We ran HSE on LaNiRhAs2 (space group P4/nmm, #129) and found that its sizes of the largest moments within atomic spheres (Rh) is 0.30 μB.
When Cs2NaTi3F12 (space group R-3m) is calculated with HSE, the sizes of the largest moments within atomic spheres (Ti) is 0.70 μB.
We ran HSE on Ag3InBr8 (space group C2/m, #12) and found that its sizes of the largest moments within atomic spheres (Ag) is 0.22 μB and its sizes of the largest moments within atomic spheres (Br) is 0.20 μB.
When K4(O2)6Br (space group Im-3, #204) is calculated with HSE, the sizes of the largest moments within atomic spheres (O) is 0.46 μB.
When Ba7CuFe6F34 (space group C2/m, #12) is calculated with HSE, the sizes of the largest moments within atomic spheres (Fe) is 4.10 μB, the sizes of the largest moments within atomic spheres (Cu) is 0.81 μB and the sizes of the largest moments within atomic spheres (F) is 0.10 μB.
When Mg5Ti13O30 (space group Cm, #8) is calculated with HSE, the sizes of the largest moments within atomic spheres (Ti) is 0.65 μB.
We ran HSE on Cs3W2NCl10 (space group I4/mmm) and found that its sizes of the largest moments within atomic spheres (W) is 0.45 μB and its sizes of the largest moments within atomic spheres (N) is 0.30 μB.
We ran HSE on Sr4MgTi3O12 (space group Im-3m, #229) and found that its sizes of the largest moments within atomic spheres (O) is 0.20 μB.
When Li3FeV(P2O7)2 (space group P1) is calculated with HSE, the sizes of the largest moments within atomic spheres (Fe) is 3.42 μB and the sizes of the largest moments within atomic spheres (V) is 1.56 μB.
When Cs2Cu2NbTe4 (space group C222, #21) is calculated with HSE, the sizes of the largest moments within atomic spheres (Nb) is 0.66 μB.
When ScU3O10 (space group P-1, #2) is calculated with HSE, the sizes of the largest moments within atomic spheres (U) is 0.85 μB.
When Cs3PCl7 (space group P4/mbm, #127) is calculated with HSE, the sizes of the largest moments within atomic spheres (P) is 0.21 μB and the sizes of the largest moments within atomic spheres (Cl) is 0.10 μB.
In the lab, Cs3Fe2Cl9 (P63/mmc) shows an ordered moment of 4.23 μB (hexagonal, for Fe, 1.6 K, powder neutron diffraction). We ran HSE on Cs3Fe2Cl9 (space group P63/mmc, #194) and found that its sizes of the largest moments within atomic spheres (Fe) is 4.05 μB and its sizes of the largest moments within atomic spheres (Cl) is 0.14 μB.
When BiCu2F8 (space group I422) is calculated with HSE, the sizes of the largest moments within atomic spheres (Cu) is 0.62 μB.
We ran HSE on Cs2SrFeBr6 (space group C2/m) and found that its sizes of the largest moments within atomic spheres (Fe) is 3.66 μB.
We ran HSE on K17Fe5O16 (space group Cm, #8) and found that its sizes of the largest moments within atomic spheres (Fe) is 3.73 μB and its sizes of the largest moments within atomic spheres (O) is 0.21 μB.